DFT results

Crystal, Space group, Case, measured, Theory, Result
SrGeBr4, P2/m, -, -, r²SCAN+rVV10, density 4.05 g/cm³; energy above competing phases 56 meV/atom; cohesive energy 3.43 eV/atom
lanthanum silver tin sulfide (La3AgSnS7), #173, -, -, r²SCANh, volume 24 Å³/atom
CsCuO, Cmcm, -, -, r2SCAN, density 4.51 g/cm³; energy above competing phases -59 meV/atom; cohesive energy 3.54 eV/atom
magnesium iron germanide (MgFe4Ge2), #136, -, -, PBE, density 6.76 g/cm³; energy above competing phases 89 meV/atom; cohesive energy 4.14 eV/atom; states at Fermi level 1.09 per eV per atom
CsCuF3, I4/mcm, -, -, r2SCAN, formation energy -2.3 eV/atom
ilmenite sodium bismuthate(V), #148, -, density = 6.5 g/cm³ (given as relative density), PBE, density 6.15 g/cm³; cohesive energy 3.75 eV/atom
Re6BC3, #187, -, -, r2SCAN, magnetic moment 0.0 μB/atom
UTaN3, Cmcm, -, -, r2SCAN, largest atomic moment 1.26 μB; magnetisation 0.00 T; lead of parallel spins over the best other order -44.9 meV per magnetic atom
Mg2MoN3, Cmcm, -, -, r2SCAN, formation energy -0.9 eV/atom
barium indium arsenide (Ba3In2As4), #15, -, -, r2SCAN, magnetic moment 0.0 μB/atom
cesium iron fluoride (Cs2FeF7), #225, -, -, PBE+U, density 3.83 g/cm³
YMnCo4 intermetallic, #187, -, -, r2SCAN, largest atomic moment 3.27 μB; magnetisation 1.30 T; size of the spin polarisation at Fermi level 51 %; lead of parallel spins over the best other order 111 meV per magnetic atom
cesium rubidium chloride (Cs2RbCl3), #65, -, -, r²SCAN+rVV10, formation energy -2.3 eV/atom
TiIn intermetallic, #123, -, -, r2SCAN, volume 19 Å³/atom
Ta3C2, P-3m1, -, -, r2SCAN, volume 13 Å³/atom
Ta3Hf3Ge2Si, #129, -, -, PBE, volume 18 Å³/atom
B2H6 (diboron hexahydride), #14, -, B2H6 (phase not stated): density = 0.578 g/cm³ (90 K), r²SCAN+D4, density 0.64 g/cm³; energy above competing phases 8 meV/atom
Gd2Ba3O5Br2, #139, -, -, r²SCAN+rVV10, density 6.24 g/cm³; energy above competing phases 21 meV/atom; cohesive energy 5.90 eV/atom
HfMoO7Te, #143, -, -, r²SCAN+rVV10, formation energy -2.3 eV/atom
FeTaO4 (iron(III) tantalate), #113, -, -, r²SCAN+rVV10, density 7.58 g/cm³; energy above competing phases 8 meV/atom; cohesive energy 6.65 eV/atom
rubidium iron fluoride (Rb2FeF4), #139, -, -, PBEsol, formation energy -2.4 eV/atom
Li2BaCdAs2, P3m1, compare: mixture, -, BEEF-vdW, formation energy in BEEF-vdW -0.783 eV per atom; spread of the formation energy over BEEF-vdW's ensemble 0.124 eV per atom; spread of the energy above the mixture of its competing phases 15 meV per atom; share of the ensemble in which it lies below the mixture of its competing phases 60 %
CuBaTeF, #129, -, band gap = 2.3 eV, r²SCANh, calculated least direct gap 1.89 eV; density 6.27 g/cm³; energy above competing phases -30 meV/atom
Rb6AsI3, #167, -, -, r²SCAN+rVV10, magnetic moment 0.0 μB/atom
MnTeO3 (manganese tellurite), #186, -, -, r²SCAN+U, energy above competing phases 49 meV/atom
GaLiSi2O6, #72, temperature: 1200, -, "PET-MAD, by classical dynamics at 300 K", linear thermal expansion at 300 K in dynamics under a universal potential 6.5 10⁻⁶/K
Ru2VGa, Fm-3m, -, -, PBE, density 9.84 g/cm³; energy above competing phases -191 meV/atom; cohesive energy 5.83 eV/atom; states at Fermi level 0.19 per eV per atom
Tl3U4O13, I4/mmm, -, -, "the learned potential PET-OMATPES, at its own relaxed structure and not DFT's", "volume in a learned potential, at its own relaxed structure 15.41 Å³ per atom; formation energy in a learned potential, at its own relaxed structures -2.730 eV per atom; energy above rivals in a learned potential, at its own relaxed structures 111 meV per atom"
barium gadolinium bismuth oxide (Ba2GdBiO6), #225, -, -, HSE06, calculated band gap 3.7 eV
ZrSi4C5, R3m, -, -, PBE, formation energy -0.1 eV/atom
Mg2PoTe, #55, -, -, r²SCAN+rVV10, volume 35 Å³/atom
KGd5S6, P-3m1, -, -, r2SCAN, shear modulus 40 GPa; Young's modulus 101 GPa